Calculated properties

LDA predicts that MgTiCuZn (F$\bar{4}$3m) (at a pressure of 20 GPa) has a density of states within about 0.2 eV of the Fermi level of 0.467 states/eV per atom and a mean Fermi velocity of 4.504 10⁵ m/s.
HSE06 predicts that LaY$_2$NC$_2$ (P$\bar{3}$m1) ((0001) plane strained biaxially by +2%, remaining dimensions unchanged) has a density of states within about 0.2 eV of the Fermi level of 0.784 states/eV per atom, an energy relative to the unstrained cell of 12.23 meV/atom and a mean in-plane stress, positive in tension of 5.487 GPa.
r2SCAN+SOC predicts that SnPb5Si2 (I-4) has a density of states within about 0.2 eV of the Fermi level of 0.131 states/eV per atom.
HSE06 predicts that Mn$_2$PtGe (P4/mmm) (uniaxial [100] strain of -1.2%) has a density of states within about 0.2 eV of the Fermi level of 0.314 states/eV per atom, a spin polarisation near the Fermi level of -5.78 %, a largest spin moment on one atom of 4.334 μB, an energy relative to the unstrained cell of 0.765 meV/atom and a uniaxial stress, positive in tension of -1.272 GPa.
HISS gives RuPt$_2$Ag (P4/mmm) a density of states within about 0.2 eV of the Fermi level of 0.592 states/eV per atom and a mean Fermi velocity of 5.176 10⁵ m/s.
HISS gives RuCu$_8$ (I4/mmm) (at a pressure of 12 GPa) a density of states within about 0.2 eV of the Fermi level of 0.271 states/eV per atom.
r2SCAN predicts that HfAgZn (P$\bar{6}$m2) has a density of states within about 0.2 eV of the Fermi level of 0.539 states/eV per atom and a mean Fermi velocity of 5.087 10⁵ m/s.
HSE06 predicts that YTiPt$_4$Al$_2$ (P$\bar{6}$m2) (lattice parameters set to YScPt$_4$Al$_2$ values) has a density of states within about 0.2 eV of the Fermi level of 0.542 states/eV per atom.
HSE06 predicts that MgCdInBi (Pmmm) (uniaxial [001] strain of -1.6%) has a density of states within about 0.2 eV of the Fermi level of 0.344 states/eV per atom and a mean Fermi velocity of 9.999 10⁵ m/s.
PBEsol gives WNbGe2Si2 (Cm) a density of states within about 0.2 eV of the Fermi level of 0.271 states/eV per atom, a shear modulus (Hill average) of 150.8 GPa, a Young's modulus (Hill average) of 357.0 GPa, a Drude plasma energy (mean over directions) of 4.116 eV, a resistivity times mean free path, ρλ (mean over directions) of 17.86 10⁻¹⁶ Ω m² and a Poisson's ratio (Hill average) of 0.184.
r2SCAN predicts that Y$_3$ScCu$_4$ (P4/mmm) (lattice parameters set to Y$_3$ScIr$_4$ values) has a density of states within about 0.2 eV of the Fermi level of 0.573 states/eV per atom.
LDA (VWN) gives VCo2Al (Fm-3m) a density of states within about 0.2 eV of the Fermi level of 0.781 states/eV per atom, a mean Fermi velocity of 1.997 10⁵ m/s, a spin polarisation near the Fermi level of 41.40 % and a largest spin moment on one atom of 0.799 μB. Experiment gives VCo2Al (Fm-3m) an ordered moment of 0.92 μB (for Co).
LDA gives tetragonal VIr (+5.4% [110]/[001] shear strain) a density of states within about 0.2 eV of the Fermi level of 1.110 states/eV per atom and a mean Fermi velocity of 4.336 10⁵ m/s.
PBEsol gives SrMgZnGa$_2$ (I$\bar{4}$m2) (at a pressure of 4 GPa) a density of states within about 0.2 eV of the Fermi level of 0.401 states/eV per atom.
HSE06 predicts that Mg$_4$LaCd (P4/mmm) has a density of states within about 0.2 eV of the Fermi level of 0.491 states/eV per atom.
r2SCAN predicts that VMoN$_2$ (Pnnm) has a density of states within about 0.2 eV of the Fermi level of 0.478 states/eV per atom.